Computed values

corundum-type Rh2O3, (0001) facet, 4.6 Å film / DFT (PBEsol) / work function 4.86 eV
Hf2CN [P-3m1, no. 164] / PET-MAD-S 1.6 (machine-learned potential) / mean atomic volume 12.0 Å3/atom
NaAgClBr [R3m, no. 160], (11-20) facet, 8.1 Å film / DFT (PBE) (remark: doubtful: it includes the strain energy of another functional's geometry) / specific surface energy 0.18 J/m²
NiCu2Al3 [P-3m1] / revPBE / calculated VBM–CBM gap 0.00 eV
In5GaAs6 [Amm2, no. 38], neutral vacant indium site (Va_In) (next to 6 As and 2 In), 24-atom cell / r2SCAN meta-GGA / D(E) averaged from about 0.4 eV below to about 0.4 eV above E_F 0.294 states/eV per atom
W2PN3 [Cm] / DFT (PBEsol) / crystallographic density D_x 11.21 g cm⁻³ / mean NN distance 1.724 angstrom / lattice constant a 9.759 angstrom / b 2.999 angstrom / lattice constant c 5.234 angstrom / conventional unit-cell parameter β 121.5 °
IrRu3Se8 [R-3, no. 148] / DFT (PBEsol) / formation energy from the elements -0.45 eV per atom
NiV2O6 [C2/m] / rev-vdW-DF2 / mean interlayer distance 6.924 angstrom
Bi2Sb2Se3Te3 [Pm, no. 6], 2D sheet, 1 layer / PBE+D3(BJ) / formation energy from the elements -0.15 eV per atom
BiSbSeTe2 [R3m, no. 160] / PBE+D3(BJ) / bulk modulus B 39 GPa
In2GaN3 [P3m1, no. 156], neutral indium-on-gallium antisite defect (In_Ga) (site 2 of 2), 36-atom cell / DFT (PBEsol) / calculated gap between the highest occupied and lowest unoccupied levels 0.000 eV
Zn2InAl3O8 [Cm, no. 8], neutral vacant oxygen site (Va_O) (site 2 of 8), 28-atom cell, from the pure elements / DFT (PBEsol) (remark: doubtful: it includes the strain energy of another functional's geometry) / E_f 5.06 eV
CoPtSi2 [Pmc21, no. 26] / PET-OMat-S (machine-learned potential) / lowest optical-branch frequency at the BZ center (negative for an imaginary mode) 81.15 cm^-1
AuCu3 [P-6m2, no. 187], platinum atom occupying a gold lattice site (Pt_Au), 25% Pt / DFT (PBE) (remark: doubtful) / D(E) averaged from about 0.4 eV below to about 0.4 eV above E_F 0.329 states/eV per atom
HfNi2Si2 [I4/mmm], (100) surface, 3.8 Å film / DFT (PBE) / D(E) averaged from about 0.2 eV below to about 0.2 eV above E_F 0.597 states/eV per atom
InGaAlSb3 [P3m1], Zn substituting for In, under +1% of biaxial strain in the (0001) plane (on the ordered crystal's own axes), 1 in 4 / PET-MAD-S 1.6 (machine-learned potential) / energy of substitution 0.30 eV
rock-salt InN [Fm-3m] / PW91 / mean atomic volume 13.3 Å3/atom [experiment: InN (P63mc): volume = 15.39 Å³/atom (diffraction)]
RuNiGe2 [P21, no. 4], (001) facet, 14.2 Å film / r2SCAN meta-GGA / calculated VBM–CBM gap 0.00 eV
CsK2GaCl6 [Fm-3m, no. 225] / DFT (PBEsol) / crystallographic density D_x 2.479 g cm⁻³ / mean NN distance 2.747 angstrom / lattice constant a 10.98 angstrom / average nearest-neighbor distance around Cs (CN = 6) 3.125 angstrom / average nearest-neighbor distance around K (CN = 6) 3.899 angstrom
K3NaTe2O8 [P-3m1, no. 164] / r2SCAN meta-GGA (remark: doubtful) / directionally averaged hole effective mass (harmonic mean) 3.044 m_e
FeSi-type RuSi [P213], (001) surface, 21.3 Å film / DFT (PBEsol) / work function 4.75 eV
TiW4 [C2/m, no. 12], (001) facet, 8.2 Å film / DFT (PBEsol) / mean NN distance 2.588 angstrom / slab thickness between the outermost nuclei 6.967 angstrom / shortest interatomic distance 2.482 angstrom
Si4GeSn3 [P2] / LAK / formation energy from the elements 0.18 eV per atom
ZrAgCu4 [F-43m, no. 216], tantalum atom occupying a zirconium lattice site (Ta_Zr), 1 in 4 / DFT (PBEsol) / energy of substitution 1.61 eV